Computed values

cubic AlP by rev-vdW-DF2 → v_L 7.96 km s⁻¹, transverse sound velocity v_t 4.50 km s⁻¹, Θ_D 538 K [observed: Debye temperature = 687 K (300 K)]
monoclinic KEuGeS4 (space group P2_1) by vdW-DF-cx → length of lattice vector a 6.610 Å, unit cell dimension b 6.445 Å, c-axis length 8.701 Å, interaxial angle β 108.12 deg
tetragonal ordered In0.5Al0.5P (space group I-42d), on the r2SCAN structure by r²SCAN with independent particles and HSE06's gap, where absorption reaches 1 per μm → theoretical optical band gap energy 2.75 eV [observed: In0.5Al0.5P (alloy, F-43m): smallest direct gap = 2.69 eV (film, 5 K)]
cubic ZnS2 (space group Pa-3) by LAK → E_form -0.54 eV atom⁻¹
orthorhombic BiPS4 (space group Ibca) by vdW-DF2 → theoretical direct band gap 1.47 eV
NiTa2O6 (space group P42/mnm) by HSE06+D3 (remark: D3 may have made this false) → Θ_D 505 K
type-II clathrate Na3Si17 by B3LYP → volume 20.6 Å³ per atom
double perovskite Cs2TlAgBr6 by PBE → volume 36.1 Å³ per atom
tetragonal Na5Al3F14 (space group P4/mnc) by LDA → volume 10.8 Å³ per atom [observed: volume = 11.63 Å³/atom (diffraction)]
hexagonal Cr2GaC (space group P6_3/mmc) by vdW-DF3-opt2 (remark: in its own antiferromagnetic order) → magnetic moment per atom 0.00 Bohr magnetons per atom
monoclinic KOH (space group P2_1/c) by r²SCANh → theoretical energy band gap 5.44 eV
ceria (CeO2), on the r2SCAN structure by PBE0 → theoretical energy band gap 4.29 eV [observed: band gap = 3.23 eV (fluorite, diffuse reflectance)]
cubic V3Si by r²SCANh → isotropic modulus of rigidity 77.6 GPa, isotropic modulus of elasticity E 208 GPa, isotropic Poisson's ratio 0.338, C11 322 GPa, C12 159 GPa, C13 159 GPa [observed: Young's modulus = 213 GPa (ultrasonic), Poisson's ratio = 0.298, C11 = 287.3 GPa (A15, single crystal, 298 K), C12 = 120.9 GPa (A15, single crystal, 298 K)]
tetragonal BiOI (space group P4/nmm) by HSE06 → E_form -0.93 eV atom⁻¹
spinel CdCr2S4 (space group Fd-3m) by BLYP → μ_spin(Cr) 2.77 μ_B [observed: ordered moment = 3 μB (normal cubic spinel, single crystal, for Cr, 2 K, SQUID magnetometry)]
jalpaite Ag3CuS2 by vdW-DF3-opt2 → theoretical energy band gap 0.00 eV [observed: band gap = 1.05 eV (jalpaite, 298 K, direct)]